| Crystal | Symmetry | Case | Theory | Atomic volume [Å³/atom] | measured |
|---|---|---|---|---|---|
| CaFe2BiO6 | R3 | spins ferromagnetic | DFT (r2SCAN) | 11.5 | - |
| Ti2Te | P6_3/mmc | - | r2SCAN+SOC | 20.2 | - |
| Sn4C2AsSe | P-6m2 | - | DFT (PBEsol) | 18.4 | - |
| Ag3Rh3Co6Al4 | Cm | - | DFT (r2SCAN) | 13.4 | - |
| Cu2AgPTe4 | I-42m | - | PBE0 | 27.1 | - |
| OsU2C2 | I4/mmm | (001) in-plane biaxial strain of +2.4% | DFT (PBEsol) | 14.9 | - |
| In6P4AsSb | P3m1 | (0001) in-plane biaxial strain of -1% | DFT (r2SCAN) | 27.3 | - |
| AlGa3Pt4Sr2 | P-4m2 | - | DFT (PBEsol) | 19.2 | - |
| HgZnSeTe | P3m1 | - | DFT (PBEsol) | 28.3 | - |
| PbBr4 | C2/c | at 8 GPa | HSE06+D3 | 26.5 | - |
| MnAs2O6 | P-31m | spins parallel | WC | 10.6 | - |
| ZrSiO4 | Cmmm | - | DFT (r2SCAN) | 10.3 | ZrSiO4 (I41/amd): volume 10.90 Å³/atom (diffraction) |
| dialuminum triselenide | Pna2_1 | at 6 gigapascals | DFT (r2SCAN) | 20.1 | Al2Se3 (Cc) at ambient pressure: volume 24.63 Å³/atom (diffraction) |
| Cd2AgCu3Si2Te8 | C2 | - | hybrid DFT (HSE06) | 29.0 | - |
| TaAu3Se4 | Imm2 | - | DFT (r2SCAN) | 29.3 | - |
| Mg3HgS3Te | R3m | - | PET-MAD-S 1.6 (machine-learned potential) | 25.7 | - |